Computed values

We ran DFT-LDA on the (11-20) face of Tl3Cl2I (space group #187) (slab thickness = 4.6 Å) and found that its conduction band minimum below the vacuum level is 3.00 eV.
We ran DFT (PBE) on LiRuGa2 (space group #225) and found that its calculated E_gap is 0.00 eV.
We ran DFT (PBE) on a sheet of HfZrP2ICl (remark: doubtful: it includes the strain energy of another functional's geometry) and found that its enthalpy of mixing from the two-dimensional end members HfZrP2Cl2 and HfZrP2I2 of the same structure type is 1.372 meV atom⁻¹.
We ran r2SCAN meta-GGA on a neutral Nb monovacancy (VNb) (site 2 of 2) in ordered Ta0.25Nb0.75N (space group #187) (32-atom simulation cell) and found that its mean radial shift ⟨Δr⟩ of the defect's first neighbours (negative if inward) is 0.046 Å and its largest host-atom relaxation distance is 0.067 Å.
We ran vdW-DF2 on the (010) face of CdSb-type ZnAs (slab thickness = 3.7 Å) and found that its ionization energy is 4.88 eV.
We ran r2SCAN meta-GGA on BaSrTi2O6 (space group Amm2) and found that its calculated max. energy gap near EF is 2.390 eV and its calculated E_gap (HOMO-LUMO) is 2.390 eV. In experiments on BaSrTi2O6 (alloy, Pm-3m), the band gap is 3.46 eV (film, optical absorption edge).
We ran DFT (PBE) on ordered Na2ZnSn0.5Ge0.5O4 (space group #2) and found that its electron effective mass m* is 0.30 m0.
When neutral Nb on the Zr site (NbZr) in ZrTiNbN3 (space group #44) (30-atom simulation cell) is calculated with DFT (PBEsol), the near-Fermi-level density of states (DOS, window half-width ≈ 0.4 eV) is 0.403 states/eV per atom.
When a neutral Sb self-interstitial (Sb(i)) in ordered AlP0.4As0.4Sb0.2 (space group #44) (30-atom simulation cell, with respect to the elemental phases) is calculated with PET-OMat-S (machine-learned potential), the energy of formation is 3.55 eV.
We ran DFT (PBEsol) on the (110) surface of HfBiZn (space group P4/mmm) (9.1 Å film) and found that its mean nearest-neighbor separation is 2.721 Å, its distance between the top and bottom atomic planes of the slab is 8.086 Å and its minimum nearest-neighbour distance is 2.392 Å.
When BaSrFe4P3Br3 (space group #38) is calculated with DFT-LDA, the net magnetization is 0.77 μB per atom.
When Ta2Nb3N5 (space group Amm2) is calculated with WC (remark: doubtful: it includes the strain energy of another functional's geometry), the E_f is -1.55 eV atom⁻¹.
We ran DFT (PBEsol) on TaNbV2O10 (space group P1) and found that its average distance d_avg from Ta to the 6 nearest atoms is 1.987 Å.
When the (010) surface of In2AsSb (space group Cm) (8.5 Å film) is calculated with DFT (PBE) (remark: doubtful: it includes the strain energy of another functional's geometry), the surface energy γ is 0.29 J/m2.
When TaW2Si6 (space group #12) is calculated with DFT (PBEsol), the near-Fermi-level density of states (DOS, window half-width ≈ 0.2 eV) is 0.239 states/eV per atom.
When the (001) face of TiVSi4 (space group #13) (slab thickness = 11.5 Å) is calculated with DFT-LDA, the surface energy γ is 2.30 J/m2.
We ran DFT (PBE) on the (010) face of ordered W0.5Mo0.5Ge0.5Si1.5 (space group #38) (slab thickness = 6.8 Å) and found that its workfunction is 4.36 eV.
We ran DFT (PBE) on a Nb-on-Ti substitution (NbTi) in ordered Hf1.5Ti0.5N (space group #9) (substituted fraction x = 1/6) and found that its ΔE_sub is 0.40 eV.
When rock-salt NaCl (space group #225) is calculated with r2SCAN meta-GGA, the a-axis length is 5.596 Å, the density is 2.215 g/cm^3, the mean nearest-neighbor separation is 2.798 Å and the average distance d_avg from Na to the 6 nearest atoms is 2.798 Å. Measurements on NaCl (Fm-3m) find a = 5.63 Å (NaCl type, 298 K) and a density of 2.163 g/cm³ (halite, at STP).
We ran DFT (PBE) on a sheet of ZrSnS4 and found that its conduction band minimum below the vacuum level is 6.32 eV.
We ran BLYP+D3 on a neutral Si monovacancy (VSi) (site 1 of 2) in ordered Sn0.25Si0.75O2 (space group #71) (36-atom simulation cell) and found that its total magnetic moment per cell is 3.934 μ_B and its maximum atom-resolved spin moment is 0.550 μ_B.
When Ca4Hf3SnO12 (space group #2) is calculated with HSE06@PBE, the calculated E_gap is 6.29 eV.
When TiSiN2O (space group #8) is calculated with DFT (PBE), the E_f is -1.71 eV atom⁻¹.
When LiCaHSiO4 (space group #4) is calculated with MACE-MPA-0+D3(BJ) (machine-learned potential), the θD^el is 655.4 K.